Calculated properties

According to HISS, ZnCdMg2O4 (space group P3m1, no. 156) (+1.2% (0001) biaxial strain) has a calculated lowest direct band-gap energy E_dir of 3.038 eV and a hole eff. mass (directional harmonic avg.) of 1.259 m0.

At the DFT (LDA) level, C2Cl4N3P (space group Cmcm, no. 63) (-1.5% (010) biaxial strain) shows a calculated lowest direct band-gap energy E_dir of 3.413 eV.

At the HSE06+D3(BJ) level, C28H12F4N4O2S2 (space group P-1, no. 2) (under 1 GPa) shows a calculated lowest direct band-gap energy E_dir of 0.785 eV.

At the HSE06+D3 level, C2H8ClNOGe (space group P-1) (at 4.5 GPa) shows a calculated lowest direct band-gap energy E_dir of 5.661 eV.

At the DFT-HSE06 level, RhCuCs2F6 (space group Fm-3m, no. 225) shows a calculated lowest direct band-gap energy E_dir of 2.663 eV and an optical transition energy (median) of 12.33 eV.

At the DD-r²SCANH level, Mg4SiGe3N8 (space group P-4, no. 81) shows a calculated lowest direct band-gap energy E_dir of 5.131 eV.

At the TASK level, NbTaRb2O6 (space group Imm2, no. 44) (under +2.25% shear between [010] and [100]) shows a calculated lowest direct band-gap energy E_dir of 3.374 eV.

According to DFT (LDA), InB3N2As2 (space group Pmm2, no. 25) has a calculated lowest direct band-gap energy E_dir of 0.293 eV.

At the DFT-HSE06 level, ScAuTe2 (space group I-42d, no. 122) (same cell size and shape as AgScTe2) shows a calculated lowest direct band-gap energy E_dir of 2.058 eV.

At the DFT-HSE06 level, CrAgLiO4 (space group I-4, no. 82) (same cell size and shape as LiAgMoO4) shows a calculated lowest direct band-gap energy E_dir of 3.109 eV.

According to DFT-r2SCAN, Pd2TiZrSi2 (space group R3m, no. 160) (+0.8% (11-20) biaxial strain) has a calculated lowest direct band-gap energy E_dir of 1.346 eV.

According to DFT-PBEsol, BeCP2 (space group I-42d, no. 122) has a calculated lowest direct band-gap energy E_dir of 0.907 eV.

Experimentally, AgInSe2 (I-42d) has a band gap of 1.18 eV. According to DFT-HSE06, chalcopyrite AgInSe2 (space group I-42d) has a calculated lowest direct band-gap energy E_dir of 0.982 eV and an optical transition energy (median) of 5.459 eV.

According to r²SCANh, InCsTe2 (space group Ama2, no. 40) has a calculated lowest direct band-gap energy E_dir of 2.436 eV.

According to DFT-HSE06, CaFe3O4 (space group Pm-3m) (spins 120° order) (remark: doubtful) has a calculated lowest direct band-gap energy E_dir of 2.808 eV.

Experiment gives unstrained Bi3AgS5 (C2/m) a band gap of 0.6 eV (polycrystal, 295 K, diffuse reflectance absorption edge). At the DFT-HSE06 level, pavonite (Bi3AgS5) ((100) in-plane biaxial strain of +3%, no out-of-plane cell relaxation) shows a calculated lowest direct band-gap energy E_dir of 1.115 eV.